DFT results

formula, space group, case, observed, functional, remark, maximum zone-center phonon frequency (no LO-TO splitting) [cm-1]
ScInN2, P-6m2, -, -, PBEsol, without LO-TO splitting, 539
zinc-blende GaAs, F-43m, "-3% biaxial strain in the (001) plane, other dimensions held", "unstrained GaAs (F-43m): highest zone-centre phonon 269.1 cm⁻¹ (polycrystal, 295 K, micro-Raman)", GFN1-xTB (tight binding), without LO-TO splitting, 241
alpha-gallium orthophosphate, P3_121, -, -, PBEsol, without LO-TO splitting, 1152
tungsten(VI) oxide, P4/nmm, -, -, rev-vdW-DF2, without LO-TO splitting, 1026